Calculated properties

Formula; Space group; System; observed; Functional; Remark; Highest phonon wavenumber at q = 0 (without LO–TO splitting) [cm^-1]
In2Ga2Sb3As; No. 156; +1.5% (0001) biaxial strain; -; DFT (PBEsol); without LO-TO splitting; 209
Rb2LiYI6; No. 225; same cell size and shape as Cs2LiYI6; -; N12; without LO-TO splitting; 173
Ca3GeO; Imma; +2.25% biaxial strain in the (001) plane, other dimensions held; -; MACE-MPA-0+D3(BJ) (machine-learned potential); without LO-TO splitting; 339
Mg2Si; Fm-3m; at 1.5 GPa; Mg2Si (Fm-3m) at ambient pressure: highest zone-centre phonon = 267 cm⁻¹ (at 300 K); r2SCAN meta-GGA; without LO-TO splitting; 299
Y6InBiO2; Fm-3m; +1% uniaxial strain along [110]; -; r2SCAN meta-GGA; without LO-TO splitting; 365
ZnInAlSe3Te; P1; -; -; DFT (PBEsol); without LO-TO splitting; 349
antifluorite Mg2C; -; -1.5% (001) biaxial strain; -; BLYP; without LO-TO splitting; 399
TaNiSi; No. 216; -; -; HSE06 hybrid DFT; without LO-TO splitting; 312
GaBrI2; No. 12; -; -; HSE06+D3; without LO-TO splitting; 280
YSc3In2N6; No. 156; +4.5% (10-10) biaxial strain; -; DFT (PBEsol); without LO-TO splitting; 582
YAu5; No. 216; -; -; HSE06 hybrid DFT; without LO-TO splitting; 226
CaCo2SiSb; No. 107; +1.2% (001) biaxial strain; -; HSE06 hybrid DFT; without LO-TO splitting; 373
Hf3Ru2Au; No. 123; same cell size and shape as Hf3Ru2Cu; -; MACE-MPA-0 (machine-learned potential); without LO-TO splitting; 187
GeNb3C3Sn; No. 160; -; -; PET-OMAD-S (machine-learned potential); without LO-TO splitting; 641
RhCu2Zn3; P4/mmm; -; -; MACE-MPA-0 (machine-learned potential); without LO-TO splitting; 188
Ba3Au2Zn2As4; No. 164; +1.5% axial strain in the [1-100] direction; -; DFT (PBEsol); without LO-TO splitting; 196